DFT results

## WMoGe2, (11-20) film, about 10 Å thick, with C for the outermost Ge
r2SCAN results
work function φ: 3.87 eV

## Ge1 Si15 (R3, No. 146), P replacing Si (site 5 of 7), 1 in 30
HSE06 results
average DOS within approximately ±0.4 eV of the Fermi level: 0.165 states/eV per atom

## Ti3In2, (10-11) film, about 8 Å thick ({411} on the underlying cubic axes), with Cd for the outermost In
PBEsol results
net magnetization: 0.43 μB/atom

## Cr1 Mn4 O8 (C2/m, No. 12), Zn replacing Mn (site 2 of 3), 1 in 8
r2SCAN results
remark: not the ground state
energy of substitution: 1.00 eV

## C2 Ca1 Cd1 O6 (R-3, No. 148), Lu replacing Ca, 1 in 4
HSE06 results
theoretical largest spacing between adjacent energy levels near the Fermi level: 4.881 eV
theoretical energy separation between the highest filled and lowest empty states: 0.000 eV

## Cr1 Ge2 Li1 O6 (C2/c, No. 15)
PBEsol+DMFT results
theoretical VBM–CBM gap: 2.66 eV

## Sc3CrS6 (R-3), Br substituting for S, 16.7% Br
TASK results
net μ_spin per cell: 4 μ_B
largest local magnetic moment (spin contribution): 3.525 μ_B

## Al2 Ge1 Te1 (I-42d, No. 122)
r2SCAN results
elastic modulus C33: 88.97 GPa
elastic modulus C44: 41.72 GPa
Poisson's ratio (Hill): 0.254
longitudinal wave velocity of the polycrystalline aggregate: 5.027 km s⁻¹
transverse wave speed cT in a polycrystalline solid: 2.889 km s⁻¹
Debye characteristic temperature from elastic data: 319.6 K

## Ca1 Ir2 Ti2 (I4/mmm, No. 139)
r2SCAN+SOC results
remark: doubtful: it includes the strain energy of another functional's geometry
formation energy per atom: -0.80 eV/atom

## orthorhombic bismuth orthovanadate
HSE06 results
a: 5.021 Å
lattice constant b: 12.00 Å
cell length c: 5.340 Å
volumetric mass density: 6.689 g/cm^3
mean nearest-neighbour distance: 1.807 Å
mean nearest-neighbour (NN) distance of bismuth for a coordination number of 8: 2.485 Å
lab value: a = 5.05, b = 12.011, c = 5.319 Å (diffraction, on the paper's own axes), density = 6.69 g/cm³ (pucherite)

## Ba1 Br1 H5 O3 (P4/nmm, No. 129), Te replacing Br, 1 in 4
r2SCAN+D4 results
net μ_spin per cell: 1 μ_B
largest local magnetic moment (spin contribution): 0.731 μ_B

## La2GaTe (Cmcm)
r2SCAN results
a: 4.656 Å
lattice constant b: 24.51 Å
cell length c: 4.428 Å
volumetric mass density: 6.244 g/cm^3
mean nearest-neighbour distance: 3.117 Å
shortest interatomic distance: 2.802 Å

## Y2NO (R-3m), C substituting for N, 1 in 7
PBEsol results
average DOS within approximately ±0.4 eV of the Fermi level: 0.239 states/eV per atom

## Mg3 Ni7 Rh1 Y1 (R3m, No. 160), Co replacing Rh, 1 in 4
SevenNet-l3i5 (machine-learned potential) results
energy of substitution: 0.76 eV

## Zn4SeTeS2 (Cm)
r2SCAN results
transverse wave speed cT in a polycrystalline solid: 2.492 km s⁻¹
Debye characteristic temperature from elastic data: 294.4 K

## As4 In2 Sr3 (C2/m, No. 12)
HSE12s results
remark: doubtful
directionally averaged hole effective mass (harmonic mean): 0.261 m_e

## Al4 As3 Ga2 N3 (P3m1, No. 156), Te replacing As (next to 1 Al and 3 Ga), 1 in 9
PBEsol results
energy of substitution: 1.27 eV

## C4 Mo2 Ta1 W1 (P3m1, No. 156), (11-20) facet, 7.3 Å film
vdW-DF3-opt2 results
average DOS within approximately ±0.2 eV of the Fermi level: 0.580 states/eV per atom

## Ba3 In2 Pd7, slab model of the (100) surface, about 14 Å thick (on the ordered crystal's own axes), with Ga for the outermost In
r2SCAN results
remark: doubtful: a label or description may not fit the structure that was computed
work function φ: 3.30 eV

## Nb2CrMo3 (R-3m)
r2SCAN results
average DOS within approximately ±0.4 eV of the Fermi level: 1.021 states/eV per atom
mixing enthalpy with respect to Fd-3m NbCr2 and Fd-3m NbMo2: 17.32 meV per atom

## Al1 As3 In2 (C2, No. 5), (100) facet, 18.9 Å film
SOGGA results
CBM depth below vacuum: 4.21 eV

## Co8 In1 (I4/mmm, No. 139), (001) facet, 3.6 Å film
MACE-MPA-0 (machine-learned potential) results
surface energy per unit area: 2.08 J m-2

## Mg3PdIn (C2/m), (100) surface, 10.2 Å film
r2SCAN results
mean nearest-neighbour distance: 2.728 Å
film thickness measured between the outermost atomic centers: 8.256 Å
shortest interatomic distance: 2.650 Å

## Ge3 Sn1 (R-3m, No. 166), neutral Ge on the Sn site, 32-atom cell
r2SCAN+SOC results
average DOS within approximately ±0.4 eV of the Fermi level: 0.056 states/eV per atom

## Rh1 Sc2 Zn1 (P4/mmm, No. 123)
PET-OMat-S (machine-learned potential) results
formation energy per atom: -0.69 eV/atom

## Bi2InS4I (C2/m), (010) surface, 3.9 Å film
r2SCAN results
surface energy per unit area: 0.17 J m-2

## Ge1 Pd2 Sc2 (C2/c, No. 15), (100) facet, 8.5 Å film
r2SCAN results
surface energy per unit area: 1.56 J m-2

## In2Ga2Al3Sb7 (P1), neutral Sb-on-Al antisite (site 2 of 3), 28-atom cell
r2SCAN results
average outward breathing displacement of the defect's nearest neighbours: 0.262 Å
maximum atomic displacement in the host lattice: 0.369 Å

## Ti4BiN2S (P-6m2), Zr substituting for Ti (site 1 of 2), 1 in 16
r2SCAN+SOC results
average DOS within approximately ±0.4 eV of the Fermi level: 0.496 states/eV per atom

## Bi3 P1 S3 (P2_1/m, No. 11), (010) facet, 4.1 Å film
PBEsol+D3(BJ) results
CBM depth below vacuum: 4.22 eV

## As2 Cs3 Na3 (R-3m, No. 166)
r2SCAN results
formation energy per atom: -0.46 eV/atom

## La1 N1 O2 Sc2 (P-3m1, No. 164), neutral La vacancy defect, 54-atom cell, from the pure elements
r2SCAN+SOC results
remark: doubtful: it includes the strain energy of another functional's geometry
formation enthalpy: 0.97 eV